Computed values

When BaNi2As2 (space group C2/m) (+2.4% biaxial strain in the (001) plane) is calculated with PBEsol (remark: doubtful), the shortest Ba–X distance (X in the first shell) is 3.423 angstrom.

When tetragonal ordered Sn0.25Ge0.75 (space group P-4m2) (+2% (100) biaxial strain) is calculated with GFN1-xTB (tight binding), the average volume per atom is 26.6 Å3/atom.

We ran WC on orthorhombic F1 Na2 Te2 Y1 (space group Cmmm) and found that its electron band mass is 0.32 mₑ.

We ran LDA on perovskite caesium cadmium fluoride and found that its average volume per atom is 16.9 Å3/atom.

When trigonal C6 Si5 Sn1 (space group P3m1) (ε_[0001] = +2.4%, uniaxial) is calculated with PBE, the average volume per atom is 11.6 Å3/atom.

When tetragonal Cs2 I6 Pb1 Sn1 (space group P4/m) is calculated with PBE, the electron band mass is 0.17 mₑ.

When PbSi5N8 (space group I-4) is calculated with PET-OMat-S (machine-learned potential), the second-order elastic constant C44 is 139.7 GPa, the ν_VRH is 0.277, the longitudinal sound velocity vl (polycrystalline) is 8.518 km/s, the aggregate shear-wave velocity VS is 4.729 km/s and the Debye temperature (elastic) is 706.7 K.

We ran PBE on monoclinic ordered Mg0.75Hg0.25O (space group P2/m) and found that its formation energy is -1.92 eV per atom.

When monoclinic Nb1 S5 Ta1 (space group P2_1/m) is calculated with PBEsol (remark: doubtful: it relaxed to a cell whose proportions differ from the given one's by over 8%), the average volume per atom is 26.8 Å3/atom.

When trigonal Ge6 Pb1 Si5 (space group P3m1) (ε_[0001] = +2%, uniaxial) is calculated with RPBE, the calculated band gap is 0.00 eV.

We ran PBEsol on orthorhombic nickel monogermanide (ε_[100] = -0.75%, uniaxial) and found that its average volume per atom is 13.2 Å3/atom. When unstrained NiGe (Pnma) is measured, the volume is 13.40 Å³/atom (diffraction).

When rhombohedral ordered Sc0.5Ga0.5N (space group R-3m) (ε_[0001] = -1.5%, uniaxial) is calculated with PBEsol, the electron band mass is 0.50 mₑ.

When monoclinic Al2 Ga1 In1 N6 Sc2 (space group C2) (C2 site ordering, fraction of unlike pairs = 43%) is calculated with PBEsol, the formation energy is -1.06 eV per atom.

When WNbS3Te (space group P3m1) (+2.4% biaxial strain in the (0001) plane) is calculated with PBE+D3(BJ), the strain along the (0001) plane normal is -1.711 %.

When tetragonal S5 Sn1 W1 (space group I4mm) is calculated with PET-MAD-S 1.6 (machine-learned potential), the average volume per atom is 30.6 Å3/atom.

We ran PET-OMat-S (machine-learned potential) on Co6MnO8 (space group Fm-3m) (remark: not the ground state; without LO-TO splitting) and found that its highest Γ-point phonon frequency is 528 cm^-1.

When glaserite-type K3NaSe2O8 (space group P-3m1) (+3% uniaxial strain along [1-100], other dimensions held) is calculated with PBEsol (remark: without LO-TO splitting), the highest Γ-point phonon frequency is 901 cm^-1.

When monoclinic Cr3 S1 Ti3 (space group Cm) (+2.4% biaxial (010) strain at constant perpendicular cell length) is calculated with vdW-DF-cx, the near-Fermi-level density of states (DOS, window half-width ≈ 0.2 eV) is 0.737 states/eV per atom.

We ran PBE on orthorhombic Hf2 O6 Sn1 Sr1 (space group Pmm2) and found that its average volume per atom is 14.5 Å3/atom.

We ran PBE on monoclinic ordered Sc0.5Al0.5N (space group Cm) (-1.5% (010) biaxial strain) and found that its electron band mass is 0.82 mₑ.

We ran PBE on cubic Cr4 Cu1 S8 V1 (space group F-43m) (remark: not the ground state) and found that its average volume per atom is 17.7 Å3/atom.

When tetragonal C1 Hf2 N1 (space group P4/mmm) is calculated with LDA (remark: doubtful: it includes the strain energy of another functional's geometry), the E − E(R-3m ordering) is -4.190 meV per atom.

When a free-standing 2D crystal of ordered Ta0.5Nb0.5Te2 is calculated with PBEsol, the near-Fermi-level density of states (DOS, window half-width ≈ 0.2 eV) is 0.937 states/eV per atom.

We ran HSE06@PBE on cubic diamond (carbon) (external pressure of 9 GPa) and found that its calculated minimum direct energy gap is 6.987 eV. When C (diamond, Fd-3m) at ambient pressure is measured, the smallest direct gap is 7.3 eV (298 K).

We ran LDA on trigonal Ge1 Sb3 Te7 Y1 (space group P3m1) (remark: doubtful: it includes the strain energy of another functional's geometry) and found that its formation energy is -0.35 eV per atom.

When trigonal ordered In0.5Ga0.5P0.5Sb0.5 (space group P3m1) is calculated with PBE, the formation energy is -0.19 eV per atom.

When Ta3NbS7Se (space group P3m1) (+1.5% biaxial strain in the (0001) plane) is calculated with PBE+D3(BJ), the total energy per atom referenced to zero strain is 6.197 meV per atom and the mean in-plane normal stress in the tension-positive convention is 3.551 GPa.

When tetragonal Fe2 O5 Sr2 (space group P4/mmm) is calculated with PBE, the ρ_calc is 5.297 g/cc, the avg. NN distance rNN is 2.043 angstrom, the lattice parameter a is 5.555 angstrom, the unit cell dimension c is 3.727 angstrom and the average distance from the Fe site to the atoms in its nearest-neighbour shell is 1.944 angstrom.

We ran PET-OMat-S (machine-learned potential) on cubic Bi1 Hf1 Li1 O6 Ti1 (space group F-43m) and found that its average volume per atom is 12.7 Å3/atom.

When beta-brass (CuZn) (space group Pm-3m) is calculated with SCAN (remark: doubtful: it includes the strain energy of another functional's geometry), the E − E(CuPt-type) is -39.94 meV per atom.

We ran PBE0@PBE on trigonal SnO2 (stannic oxide) (space group P3_221) and found that its calculated band gap is 4.01 eV. In the lab, SnO2 (rutile, P42/mnm) shows a band gap of 3.8 eV (powder, UV-vis-NIR diffuse reflectance).

We ran PBEsol on tetragonal I1 Mg1 Sc1 Se2 (space group I-4m2) and found that its hole effective mass (harmonic mean over directions) is 1.166 mₑ, its G_Hill is 12.60 GPa, its Hill Young's modulus EH is 34.50 GPa, its second-order elastic constant C11 is 53.15 GPa and its second-order elastic constant C12 is 29.31 GPa.